Simulation summary

Ba2SrIn3Ge3H3 (#146); MACE-MPA-0 (machine-learned potential); formation energy -0.4 eV per atom
Sn4SiGe3 (#160); hybrid DFT (HSE06) (remark: doubtful: it includes the strain energy of another functional's geometry); formation energy 0.1 eV per atom
Ti4CoAu (#123); OFR2 (remark: doubtful: it includes the strain energy of another functional's geometry); formation energy -0.3 eV per atom
HfCoNiSi2 (Cccm); SCAN (remark: doubtful: it includes the strain energy of another functional's geometry); formation energy -0.7 eV per atom
La2CuN3 (Immm); DFT (PBEsol); formation energy -0.8 eV per atom
SrSiOSe2 (#19); DFT (PBEsol); formation energy -1.8 eV per atom
WRu3IrSi5 (#99); DFT (r2SCAN); formation energy -0.4 eV per atom
Ti5Ir3Ga2 (P3m1); DFT (PBEsol); formation energy -0.4 eV per atom
MoRh3Al2 (#123); hybrid DFT (HSE06); formation energy -1.0 eV per atom
SrNi4O8 (#166); WC (remark: doubtful: it includes the strain energy of another functional's geometry); formation energy -1.3 eV per atom
TaPt7 (I4/mmm); mBEEF (remark: doubtful: it includes the strain energy of another functional's geometry); formation energy -0.4 eV per atom
Sc5Fe4Cu (#123); DFT (PBEsol); formation energy -0.1 eV per atom
Hf8V (#139); DFT (PBEsol); formation energy 0.2 eV per atom
Ni4BiSn2Sb (#139); SOGGA11; formation energy -0.1 eV per atom
Ti3W3C4 (#156); DFT (r2SCAN); formation energy -0.3 eV per atom
BeHgZn3Se5 (#21), 40% unlike-species pairs, C2 ordering; PET-OMat-S (machine-learned potential); formation energy -0.6 eV per atom
monoclinic wolframite-type CuWO4 (P2/c); DFT (r2SCAN) (remark: not the ground state); formation energy -1.8 eV per atom; vs measured: CuWO4 (P-1): formation enthalpy = -1105 kJ/mol (298 K)
CuInSiTe4 (I-4); DFT (r2SCAN); formation energy -0.2 eV per atom
HfRh6Au2 (#71); DFT (PBEsol); formation energy -0.2 eV per atom
WTi5ZrN7 (#160); DFT (PBEsol); formation energy -1.6 eV per atom
Ca3STe2 (#164); rSCAN (remark: doubtful: it includes the strain energy of another functional's geometry); formation energy -2.0 eV per atom
arsenic sulfoiodide (AsSI) (#2); DFT (LDA) (remark: doubtful: it includes the strain energy of another functional's geometry); formation energy -0.4 eV per atom
Rh8Cu (#139); WC (remark: doubtful: it includes the strain energy of another functional's geometry); formation energy 0.1 eV per atom
RePt3 (P63/mmc); DFT (PBEsol); formation energy 0.0 eV per atom
YHf4Co5 (#123); DFT (LDA) (remark: doubtful: it includes the strain energy of another functional's geometry); formation energy -0.4 eV per atom
Ti4Pd4Cu4Ga2AlIn (#121); PET-OMAD-S (machine-learned potential); formation energy -0.5 eV per atom
Ni2AgCuIn2 (#187); r²SCAN+rVV10; formation energy 0.1 eV per atom
CaCuAuSn2 (#1); SOGGA (remark: doubtful: it includes the strain energy of another functional's geometry); formation energy -0.4 eV per atom
PuGa2 (#191); rev-vdW-DF2 (remark: doubtful: it includes the strain energy of another functional's geometry); formation energy -0.5 eV per atom; vs measured: formation enthalpy = -189.9 kJ/mol (solution calorimetry)
Ga3B3P2Sb4 (#8); DFT (PBEsol); formation energy 0.1 eV per atom
AgTeS2 (#31); DFT (PBEsol); formation energy 0.0 eV per atom
Hf2MoSiC4 (#156); MACE-MPA-0 (machine-learned potential); formation energy 0.0 eV per atom